In experiments on Tl4GeS4 (Cc), the volume is 27.51 Å³/atom (diffraction).
Q: What does r²SCAN give for Tl4GeS4 (Cc)?
A: The mean atomic volume is 29 Å3/atom.

Q: What does G0W0 with spin-orbit coupling give for LaAsP4 (#11)?
A: The calculated band gap is 0.7 eV.